Calculated properties

In2AlGaTe4 (indium aluminum gallium telluride) (space group P3m1, No. 156) by PBE+D3(BJ) => density 5.358 g/cm³, mean distance to the nearest neighbour 2.701 Å, lattice constant a 4.190 Å, lattice constant c 17.05 Å, mean distance from Ga to its 4 nearest neighbours 2.658 Å, mean distance from Al to its 4 nearest neighbours 2.650 Å
double perovskite LiBa2ReO6 (space group Fm-3m, No. 225) by PBEsol => density 7.043 g/cm³, mean distance to the nearest neighbour 2.116 Å, lattice constant a 8.101 Å, mean distance from Ba to its 12 nearest neighbours 2.867 Å; vs measured: a = 8.121 Å (single crystal, single-crystal diffraction)
Tl-Ag compound TlAg (space group Pm-3m, No. 221) by PBEsol => density 11.93 g/cm³, mean distance to the nearest neighbour 3.045 Å, mean distance from Tl to its 8 nearest neighbours 3.045 Å, mean distance from Ag to its 8 nearest neighbours 3.045 Å
KRb3SeS4 (space group R3m, No. 160) by PBE => density 2.696 g/cm³, mean distance to the nearest neighbour 2.813 Å, lattice constant a 9.543 Å, lattice constant c 11.78 Å, mean distance from Rb to its 7 nearest neighbours 3.445 Å, mean distance from K to its 7 nearest neighbours 3.405 Å
AlInGa2O6 (aluminum indium gallium oxide) (space group P-3m1, No. 164) by PBE => density 5.664 g/cm³, mean distance to the nearest neighbour 1.984 Å, mean distance from In to its 6 nearest neighbours 2.189 Å, mean distance from Al to its 6 nearest neighbours 2.073 Å
Cs2PbSnI3Cl3 (space group Pmmm, No. 47) by PBE => density 4.044 g/cm³, mean distance to the nearest neighbour 3.169 Å, lattice constant a 5.637 Å, lattice constant b 6.155 Å, lattice constant c 12.77 Å, mean distance from Cl to its 2 nearest neighbours 2.905 Å
Ba-Sr-Hg-Bi compound BaSrHgBi2 (space group Ima2, No. 46) by PBEsol => density 7.631 g/cm³, mean distance to the nearest neighbour 3.128 Å, lattice constant a 7.162 Å, lattice constant b 14.18 Å, lattice constant c 7.228 Å, mean distance from Ba to its 8 nearest neighbours 3.549 Å
Na4GeO3 (space group Cc) by PBEsol => density 2.885 g/cm³, mean distance to the nearest neighbour 2.073 Å, lattice constant a 5.646 Å, lattice constant b 16.09 Å, lattice constant c 5.749 Å, β of the conventional cell 110.4 °
Y4P2Se2S (space group P-42m, No. 111) by PBE => density 3.593 g/cm³, mean distance to the nearest neighbour 2.727 Å, lattice constant a 6.553 Å, lattice constant c 6.540 Å, mean distance from Se to its 4 nearest neighbours 2.810 Å, mean distance from S to its 4 nearest neighbours 2.708 Å
AgAu (space group P4/mmm) by PBEsol => density 15.12 g/cm³, mean distance to the nearest neighbour 2.850 Å, mean distance from Au to its 12 nearest neighbours 2.872 Å, mean distance from Ag to its 12 nearest neighbours 2.872 Å
Mg4SeSTe2 (space group Pm, No. 6) by PBEsol => density 3.389 g/cm³, mean distance to the nearest neighbour 2.568 Å, lattice constant a 6.943 Å, lattice constant b 4.317 Å, lattice constant c 7.576 Å, β of the conventional cell 90.07 °
Ca8Bi4SO (space group Cmmm) by PBEsol => density 5.072 g/cm³, mean distance to the nearest neighbour 2.709 Å, lattice constant a 6.909 Å, lattice constant b 16.54 Å, lattice constant c 6.904 Å, mean distance from O to its 4 nearest neighbours 2.279 Å
Cd6SeS5 (space group P31m, No. 157) by PBEsol => density 5.009 g/cm³, mean distance to the nearest neighbour 2.530 Å, lattice constant a 7.193 Å, lattice constant c 6.761 Å, mean distance from Se to its 4 nearest neighbours 2.625 Å, mean distance from S to its 4 nearest neighbours 2.525 Å
K4BrCl3 (space group Im-3m, No. 229) by PBEsol => density 2.633 g/cm³, mean distance to the nearest neighbour 3.274 Å, lattice constant a 7.560 Å, mean distance from Cl to its 8 nearest neighbours 3.274 Å, mean distance from Br to its 8 nearest neighbours 3.274 Å
ScGaN2 (scandium gallium nitride) (space group Pmn21, No. 31) by PBEsol => density 4.689 g/cm³, mean distance to the nearest neighbour 1.980 Å, lattice constant a 3.337 Å, lattice constant b 5.908 Å, lattice constant c 5.127 Å, mean distance from Sc to its 4 nearest neighbours 2.085 Å
In2Ga4PSb3As2 (space group Pm) by PBE => density 5.170 g/cm³, mean distance to the nearest neighbour 2.565 Å, lattice constant a 7.471 Å, lattice constant b 4.303 Å, lattice constant c 10.54 Å, β of the conventional cell 90.17 °